Computed values

[DFT-PBEsol] GaAl2AsSb2 [Imm2], at 6 GPa: maximum distance from Sb to its first-shell neighbors = 2.596 Å, relative volume change = -8.219 %
[revPBE] A-type Y2O3 [P-3m1]: calculated lowest direct band-gap energy E_dir = 4.531 eV; vs experiment: Y2O3 (Ia-3): band gap 5.6 eV (approximate value)
[DFT-PBEsol] Nb1 Ni2 Zn1 [#123]: E_f = -0.25 eV per atom
[DFT (r2SCAN)] Pb7 S6 Se1 [#12], -1% uniaxial strain along [001]: cell length a = 18.54 Å, b-axis length = 4.260 Å, lattice constant c = 10.29 Å, density = 7.574 g/cm3, mean nearest-neighbour distance = 2.982 Å, minimum first-shell coordination distance d_min of Pb = 2.972 Å
[PET-OMat-S (machine-learned potential)] P2 Ru2 Y1 [#139], +2% uniaxial strain along [001]: energy difference ΔE with respect to the unstrained lattice = 3.730 meV per atom, σ (uniaxial, tension positive) = 3.341 GPa
[DFT-PBEsol] Ga5AlP3As3 [Cm], -1% uniaxial strain along [100]: direction-averaged hole mass mh (harmonic mean) = 0.173 m_0, energy difference ΔE with respect to the unstrained lattice = 0.606 meV per atom, σ (uniaxial, tension positive) = -0.899 GPa
[HSE03] Ge2As2Te5 [P-3m1], -1.2% biaxial strain in the (0001) plane: calculated lowest direct band-gap energy E_dir = 0.552 eV
[DFT-PBE] AuCu3-type YTl3: density = 10.68 g/cm3, mean nearest-neighbour distance = 3.379 Å, cell length a = 4.779 Å, average distance from the Y site to its 12 nearest neighbors = 3.379 Å; vs experiment: a = 4.685 Å (diffraction)